Simulation summary

r2SCAN+rVV10 gives C₁₀H₁₂N₈S₂Zn (space group #15) a band gap pressure coefficient of -41.8 meV/GPa, a theoretical slope of E_g versus the natural logarithm of volume of 0.43 eV, a theoretical volume deformation potential of the minimum direct band gap of 0.46 eV and a bulk modulus of elasticity of 10.4 GPa.

DFT-r2SCAN predicts that LaP5 (space group P21/m) has a band gap pressure coefficient of -38.2 meV/GPa, a theoretical slope of E_g versus the natural logarithm of volume of 1.27 eV and a bulk modulus of elasticity of 33.1 GPa.

DFT-r2SCAN predicts that Sr₂ScSbO₆ (space group #14) has a band gap pressure coefficient of 52.6 meV/GPa, a theoretical slope of E_g versus the natural logarithm of volume of -8.37 eV, a theoretical volume deformation potential of the minimum direct band gap of -8.50 eV and a bulk modulus of elasticity of 159 GPa.

DFT-r2SCAN gives Ba₂Mg₇F₁₈ (space group #2) a band gap pressure coefficient of 85.4 meV/GPa, a theoretical slope of E_g versus the natural logarithm of volume of -6.66 eV, a theoretical volume deformation potential of the minimum direct band gap of -6.41 eV and a bulk modulus of elasticity of 78.0 GPa.

DFT-r2SCAN gives ordered Cs₀.₅Na₀.₅C (space group #57) a band gap pressure coefficient of -58.7 meV/GPa, a theoretical slope of E_g versus the natural logarithm of volume of 1.35 eV, a theoretical volume deformation potential of the minimum direct band gap of 1.24 eV and a bulk modulus of elasticity of 22.9 GPa.

r2SCAN+rVV10 predicts that Ba₂OS (space group #31) has a band gap pressure coefficient of -33.4 meV/GPa, a theoretical slope of E_g versus the natural logarithm of volume of 1.75 eV, a theoretical volume deformation potential of the minimum direct band gap of 1.75 eV and a bulk modulus of elasticity of 52.5 GPa.

r2SCAN+U predicts that h-MnScO₃ has a band gap pressure coefficient of 8.3 meV/GPa, a theoretical slope of E_g versus the natural logarithm of volume of -1.54 eV, a theoretical volume deformation potential of the minimum direct band gap of -1.54 eV, a log-log slope of magnetic moment versus volume of 0.31 and a bulk modulus of elasticity of 186 GPa.

DFT-r2SCAN predicts that Ca₂ZnP₂ (space group #36) has a band gap pressure coefficient of -25.0 meV/GPa, a theoretical slope of E_g versus the natural logarithm of volume of 1.43 eV, a theoretical volume deformation potential of the minimum direct band gap of 0.58 eV and a bulk modulus of elasticity of 57.4 GPa.

DFT-r2SCAN predicts that AgZn2F6 (space group C2/m) has a band gap pressure coefficient of -10.7 meV/GPa, a theoretical slope of E_g versus the natural logarithm of volume of 0.88 eV, a theoretical volume deformation potential of the minimum direct band gap of 0.58 eV, a log-log slope of magnetic moment versus volume of -0.05 and a bulk modulus of elasticity of 82.8 GPa.

DFT-r2SCAN predicts that Nd₂Mn₃Sb₄S₁₂ (space group #2) (remark: 4f levels left out; 4f moments left out) has a band gap pressure coefficient of -109 meV/GPa, a theoretical slope of E_g versus the natural logarithm of volume of 4.52 eV, a theoretical volume deformation potential of the minimum direct band gap of 3.98 eV, a log-log slope of magnetic moment versus volume of 0.10 and a bulk modulus of elasticity of 41.3 GPa.

r2SCAN+rVV10 predicts that AlNb₄Te₈ (space group #160) has a band gap pressure coefficient of -33.4 meV/GPa, a theoretical slope of E_g versus the natural logarithm of volume of 2.05 eV, a theoretical volume deformation potential of the minimum direct band gap of 2.20 eV, a log-log slope of magnetic moment versus volume of 4.98 and a bulk modulus of elasticity of 61.6 GPa.

r2SCAN+rVV10 predicts that C₁₄H₁₅NO₂ (space group #2) has a band gap pressure coefficient of -62.9 meV/GPa, a theoretical slope of E_g versus the natural logarithm of volume of 0.78 eV, a theoretical volume deformation potential of the minimum direct band gap of 0.50 eV and a bulk modulus of elasticity of 12.4 GPa.

r2SCAN+U+rVV10 gives TiBr₂ (space group #164) a band gap pressure coefficient of -77.6 meV/GPa, a theoretical slope of E_g versus the natural logarithm of volume of 1.45 eV, a theoretical volume deformation potential of the minimum direct band gap of 0.68 eV, a log-log slope of magnetic moment versus volume of 0.08 and a bulk modulus of elasticity of 18.7 GPa.

r2SCAN+rVV10 gives InTe (space group #194) a band gap pressure coefficient of -161 meV/GPa, a theoretical slope of E_g versus the natural logarithm of volume of 3.45 eV, a theoretical volume deformation potential of the minimum direct band gap of -0.45 eV and a bulk modulus of elasticity of 21.5 GPa. In experiments on InTe (I4/mcm), the bulk modulus is 28.7 GPa (high-pressure diffraction).

r2SCAN+U gives NiSeO₄ (space group #63) a band gap pressure coefficient of 27.4 meV/GPa, a theoretical slope of E_g versus the natural logarithm of volume of -2.14 eV, a theoretical volume deformation potential of the minimum direct band gap of -0.92 eV, a log-log slope of magnetic moment versus volume of 0.03 and a bulk modulus of elasticity of 78.0 GPa.

r2SCAN+rVV10 predicts that K₂Li₂TiSe₄ (space group #121) has a band gap pressure coefficient of -2.3 meV/GPa, a theoretical slope of E_g versus the natural logarithm of volume of 0.05 eV, a theoretical volume deformation potential of the minimum direct band gap of -0.29 eV and a bulk modulus of elasticity of 20.0 GPa.

DFT-r2SCAN predicts that IrSiS (space group #4) has a band gap pressure coefficient of 6.6 meV/GPa, a theoretical slope of E_g versus the natural logarithm of volume of -1.16 eV, a theoretical volume deformation potential of the minimum direct band gap of -1.71 eV and a bulk modulus of elasticity of 177 GPa.

r2SCAN+rVV10 gives C₃₆H₄₂Cr (space group #5) a band gap pressure coefficient of 17.6 meV/GPa, a theoretical slope of E_g versus the natural logarithm of volume of -0.18 eV, a theoretical volume deformation potential of the minimum direct band gap of -0.30 eV and a bulk modulus of elasticity of 10.1 GPa.

DFT-r2SCAN predicts that Ca₂Sn₃O₈ (space group #12) has a band gap pressure coefficient of 46.8 meV/GPa, a theoretical slope of E_g versus the natural logarithm of volume of -5.58 eV, a theoretical volume deformation potential of the minimum direct band gap of -6.04 eV and a bulk modulus of elasticity of 119 GPa.

r2SCAN+rVV10 gives K₂Li₂PaSe₄ (space group #12) a band gap pressure coefficient of -27.0 meV/GPa, a theoretical slope of E_g versus the natural logarithm of volume of 0.87 eV, a theoretical volume deformation potential of the minimum direct band gap of 0.87 eV, a log-log slope of magnetic moment versus volume of 0.13 and a bulk modulus of elasticity of 32.0 GPa.

DFT-r2SCAN predicts that ScIrF₆ (space group #148) has a band gap pressure coefficient of 19.4 meV/GPa, a theoretical slope of E_g versus the natural logarithm of volume of -0.40 eV, a theoretical volume deformation potential of the minimum direct band gap of -1.15 eV and a bulk modulus of elasticity of 20.9 GPa.

DFT-r2SCAN predicts that Ca3MgS4 (space group P4/mmm) has a band gap pressure coefficient of -39.1 meV/GPa, a theoretical slope of E_g versus the natural logarithm of volume of 2.51 eV, a theoretical volume deformation potential of the minimum direct band gap of 2.51 eV and a bulk modulus of elasticity of 64.1 GPa.

r2SCAN+rVV10 gives Ag₂GaSbSe₄ (space group #82) a band gap pressure coefficient of -5.9 meV/GPa, a theoretical slope of E_g versus the natural logarithm of volume of 0.31 eV, a theoretical volume deformation potential of the minimum direct band gap of 1.45 eV and a bulk modulus of elasticity of 52.9 GPa.

DFT-r2SCAN predicts that Sr2PtO3 (space group Immm) has a band gap pressure coefficient of 11.2 meV/GPa, a theoretical slope of E_g versus the natural logarithm of volume of -1.19 eV, a theoretical volume deformation potential of the minimum direct band gap of -2.20 eV and a bulk modulus of elasticity of 106 GPa.

DFT-r2SCAN predicts that Na2Mg2P3O9N (space group P213) has a band gap pressure coefficient of 86.4 meV/GPa, a theoretical slope of E_g versus the natural logarithm of volume of -6.41 eV, a theoretical volume deformation potential of the minimum direct band gap of -6.36 eV and a bulk modulus of elasticity of 74.2 GPa.

DFT-r2SCAN gives CaMo₂O₇ (space group #4) a band gap pressure coefficient of -2.1 meV/GPa, a theoretical slope of E_g versus the natural logarithm of volume of 0.05 eV, a theoretical volume deformation potential of the minimum direct band gap of 0.08 eV and a bulk modulus of elasticity of 22.0 GPa.

r2SCAN+rVV10 gives antifluorite Rb₂S (space group #225) a band gap pressure coefficient of 107 meV/GPa, a theoretical slope of E_g versus the natural logarithm of volume of -2.00 eV, a theoretical volume deformation potential of the minimum direct band gap of -3.33 eV and a bulk modulus of elasticity of 18.7 GPa.

r2SCAN+U gives CaCo2F6 (space group P-31m) a band gap pressure coefficient of -11.2 meV/GPa, a theoretical slope of E_g versus the natural logarithm of volume of 0.90 eV, a theoretical volume deformation potential of the minimum direct band gap of 0.90 eV, a log-log slope of magnetic moment versus volume of 0.00 and a bulk modulus of elasticity of 80.6 GPa.

DFT-r2SCAN gives Be₂C (space group #225) a band gap pressure coefficient of 2.5 meV/GPa, a theoretical slope of E_g versus the natural logarithm of volume of -0.53 eV, a theoretical volume deformation potential of the minimum direct band gap of -2.07 eV and a bulk modulus of elasticity of 207 GPa.

r2SCAN+rVV10 predicts that La₃InTe₆ (space group #36) has a band gap pressure coefficient of -44.7 meV/GPa, a theoretical slope of E_g versus the natural logarithm of volume of 1.75 eV, a theoretical volume deformation potential of the minimum direct band gap of 1.61 eV and a bulk modulus of elasticity of 39.0 GPa.

r2SCAN+rVV10 predicts that Al₂Si₄O₁₀(O₂) (space group #2) has a band gap pressure coefficient of -9.0 meV/GPa, a theoretical slope of E_g versus the natural logarithm of volume of 0.39 eV, a theoretical volume deformation potential of the minimum direct band gap of 0.41 eV and a bulk modulus of elasticity of 43.4 GPa.

DFT-r2SCAN predicts that DyWB₄ (space group #55) (remark: 4f levels left out) has a band gap pressure coefficient of -6.0 meV/GPa, a theoretical slope of E_g versus the natural logarithm of volume of 1.40 eV, a theoretical volume deformation potential of the minimum direct band gap of 0.65 eV and a bulk modulus of elasticity of 232 GPa.